LiYF4 in I41/a
functional: r2SCAN+rVV10
enthalpy of formation: -4.1 eV per atom

tetragonal Ba₂RhH₅ in No. 129
functional: hybrid DFT (HSE06)
computed Eg^dir: 0.89 eV

cubic K₂WReO₆ in No. 225
functional: r2SCAN+U
maximum on-site magnetic moment: 0.87 μB
saturation magnetization: 0.00 T
unsigned degree of spin polarisation at EF: 0.0 %
magnetic energy difference ΔE = E_other − EFM (lowest-energy other order): -165 meV per magnetic atom

monoclinic sodium zinc phosphate in No. 14
functional: DFT (PBEsol)
mean atomic volume: 14 A^3/atom
experimental value: volume 12.75 Å³/atom (diffraction)

elpasolite Cs₂NaScBr₆
functional: r2SCAN+rVV10
calculated density: 4.08 g/cm³
energy relative to competing phases: -12 meV/atom
cohesion energy: 3.61 eV per atom

cubic Y₂MgSe₄ in No. 227, ion: Mg, by: vacancy, directions: 1
functional: a learned potential (on structures that it relaxed and DFT didn't)
MLIP energy barrier for magnesium migration via the vacancy mechanism: 0.39 eV

KAg2MoF6 in Fm-3m
functional: r2SCAN+U
remark: the magnetic order is undecided
total magnetic moment per atom: 0.3 Bohr magnetons per atom

hexagonal NaBeAs in No. 187
functional: r2SCAN+rVV10
mean atomic volume: 19 A^3/atom
experimental value: NaBeAs (P63/mmc): volume 18.85 Å³/atom (diffraction)

monoclinic AcThPS₃ in No. 11
functional: DFT (r2SCAN)
total magnetic moment per atom: 0.0 Bohr magnetons per atom

cubic RbHgCl₃ in No. 221
functional: r2SCAN+rVV10
bulk elastic modulus: 37 GPa

double perovskite Sr₂ZnTeO₆ in No. 87
functional: DFT (r2SCAN)
computed bandgap energy: 2.4 eV
experimental value: Sr2ZnTeO6 (C2/m): band gap 4.14 eV (powder, 298 K, diffuse reflectance)

orthorhombic TlCuMn₂Se₃ in No. 67
functional: DFT (r2SCAN)
maximum on-site magnetic moment: 4.08 μB
saturation magnetization: 0.00 T
magnetic energy difference ΔE = E_other − EFM (lowest-energy other order): -182 meV per magnetic atom

rhombohedral Sr₂BC₂N₂(CN) in No. 160
functional: DFT (r2SCAN)
total magnetic moment per atom: 0.0 Bohr magnetons per atom

K2NaAu3Bi2 in R3m
functional: r2SCAN+rVV10
bulk elastic modulus: 27 GPa

hexagonal rubidium hexafluorobismuthate in No. 194
functional: DFT (r2SCAN)
mean atomic volume: 27 A^3/atom
experimental value: RbBiF6 (R-3): volume 16.93 Å³/atom (diffraction)

trigonal TaNS in No. 156
functional: hybrid DFT (HSE06)
computed bandgap energy: 1.8 eV

orthorhombic Zr₄V₈N₇ in No. 35
functional: DFT (PBE)
mean atomic volume: 12 A^3/atom

orthorhombic Ce₂Ir₃Si₅ in No. 72
functional: DFT (r2SCAN)
mean atomic volume: 17 A^3/atom

spinel CdIn2Se4 in Fd-3m
functional: hybrid DFT (HSE06)
computed Eg^dir: 1.28 eV
experimental value: CdIn2Se4 (P-42m): smallest direct gap 1.72 eV (photocurrent spectral response in a photoelectrochemical cell)

monoclinic Cs₄Sc₅S₁₀ in No. 12
functional: DFT (r2SCAN)
total magnetic moment per atom: 0.0 Bohr magnetons per atom

tetragonal LiBSe₂ in No. 122, ion: Li, by: vacancy
functional: the learned potential PET-MAD (on structures that it relaxed and DFT didn't)
MLIP energy barrier for lithium migration via the vacancy mechanism: 0.29 eV
activation energy for lithium migration in all three dimensions by the vacancy mechanism, from a machine-learned interatomic potential: 0.29 eV

tetragonal KMnZnSb₂ in No. 119
functional: DFT (r2SCAN)
computed bandgap energy: 0.0 eV

monoclinic TcO(SO₄)·H₂O in No. 5
functional: DFT (r2SCAN)
calculated density: 3.32 g/cm³
cohesion energy: 4.39 eV per atom

monoclinic Ba₃Ni₂TaO₉ in No. 8
functional: r2SCAN+U
mean atomic volume: 14 A^3/atom